Q: What does BEEF-vdW give for the Ti-Ag-Zn compound TiAgZn6 in No. 123?
A: The calculated band gap is 0.0 eV.

Task: estimate the PBEsol result for the Mg-Ti-Rh-Zn compound MgTiRh4Zn2 in No. 123 (P4/mmm-ordered, unlike-pair fraction 67%).
Answer: calculated band gap 0.0 eV

Q: What does HSE06 give for the Mg-Ta-Co compound MgTaCo6 in No. 123?
A: The calculated band gap is 0.0 eV.

Q: What does PBEsol give for Sr4Hg3Ga in Pmm2?
A: The calculated band gap is 0.0 eV.

Q: What does LDA give for C6H8O4 in No. 2?
A: The calculated band gap is 3.0 eV.

Task: estimate the HSE06 result for the palladium antimonide Pd3Sb in No. 221 (constrained to the Ni3Sb lattice).
Answer: calculated band gap 0.0 eV

Q: What does LDA (VWN) give for the tantalum cobalt silicide TaCoSi in No. 63?
A: The calculated band gap is 0.0 eV.

As measured, unstrained Mo (Im-3m) has a band gap of 0 eV (a metal, no gap).
Task: estimate the r2SCAN result for bcc Mo ([001] axis strained uniaxially by +2.4%).
Answer: calculated band gap 0.0 eV

Task: estimate the HSE06+D3 result for C4H3OsO4P in No. 9 (constrained to the C4H3FeO4P lattice).
Answer: calculated band gap 4.1 eV

Task: estimate the LDA result for the Co-Pt compound CoPt3 in No. 123.
Answer: calculated band gap 0.0 eV

Q: What does PBEsol give for Ba2TlPCl2 in No. 187?
A: The calculated band gap is 0.6 eV.

Task: estimate the MS-B86bl result for TaMoAsP in No. 44 (ε = +1.5% along [100], all other strain components zero).
Answer: calculated band gap 0.0 eV

Task: estimate the r2SCAN result for the calcium aluminum antimonide CaAl2Sb in No. 123.
Answer: calculated band gap 0.0 eV

Q: What does LDA give for the Ti-Al-Mo compound TiAlMo5 in No. 42 (under 3 GPa)?
A: The calculated band gap is 0.0 eV.

Q: What does r2SCAN give for the Fe-Pt-Mn compound Fe4Pt3Mn in No. 12?
A: The calculated band gap is 0.0 eV.

In the lab, unstrained WO3 (P21/c) shows a band gap of 2.6 eV (bulk).
Task: estimate the GW (G0W0@r2SCAN) result for γ-WO3 (shear strain of +1.5% between the [010] and [001] directions).
Answer: calculated band gap 2.8 eV

In the lab, unstrained Sr2NiWO6 (I4/m) shows a band gap of 3.3 eV (powder, UV-vis diffuse reflectance).
Q: What does HSEsol give for the strontium nickel tungsten oxide Sr2NiWO6 in No. 87 (ε = +2% along [001], all other strain components zero)?
A: The calculated band gap is 3.8 eV.

Task: estimate the HSE12 result for BeHgZn3Se5 in C222 (C2 order with 40% unlike pairs) (remark: doubtful: a label or description may not fit the structure that was computed).
Answer: calculated band gap 2.3 eV

Task: estimate the HSE06 result for the strontium copper chromium sulfide SrCuCrS3 in No. 63 (parallel spin configuration).
Answer: calculated band gap 1.1 eV

Q: What does PBE0@PBE give for Ba2ZnWO6 in Fm-3m (on the lattice of Sr2ZnWO6)?
A: The calculated band gap is 5.5 eV.

Experiment gives unstrained AgAlO2 (Pna21) a band gap of 2.83 eV.
Q: What does HSE06 give for AgAlO2 in P63/mmc (+1.2% shear strain between [11-20] and [1-100])?
A: The calculated band gap is 2.9 eV.

Q: What does optPBE-vdW give for TiCr2Pt9 in P4/mmm?
A: The calculated band gap is 0.0 eV.

Q: What does HSE06+D3 give for SiH8 in I-4m2 (at 1 GPa)?
A: The calculated band gap is 8.3 eV.

Q: What does BEEF-vdW give for the Fe-Ir compound FeIr3 in No. 221 ((111) plane strained biaxially by +2.25%)?
A: The calculated band gap is 0.0 eV.

Task: estimate the r2SCAN+D3(BJ) result for C4H4N8O2 in No. 14 (under 1.5 GPa).
Answer: calculated band gap 2.3 eV

Task: estimate the HSEsol result for the Mg-Sn-Al compound Mg6SnAl in No. 123 (constrained to the Mg6GaAl lattice).
Answer: calculated band gap 0.0 eV

Experiment gives unstrained CuNbO3 (C2/m) a band gap of 2.0 eV (approximate value).
Task: estimate the AM05 result for the copper niobium oxide CuNbO3 in No. 12 (ε = +4.5% along [100], all other strain components zero).
Answer: calculated band gap 1.2 eV

Q: What does HSEsol give for AuIn3Bi3 in I4mm?
A: The calculated band gap is 0.0 eV.

Task: estimate the MVS result for Cu2ZnPbSe3Te in No. 8.
Answer: calculated band gap 0.0 eV

Q: What does PBE0 give for C26H8Br2F14N2O4 in No. 2 (under 0.5 GPa)?
A: The calculated band gap is 3.2 eV.

Task: estimate the BEEF-vdW result for the tin telluride SnTe2 in No. 166.
Answer: calculated band gap 0.0 eV

Q: What does HSE06 give for Ca2Al2O5 in Immm?
A: The calculated band gap is 3.8 eV.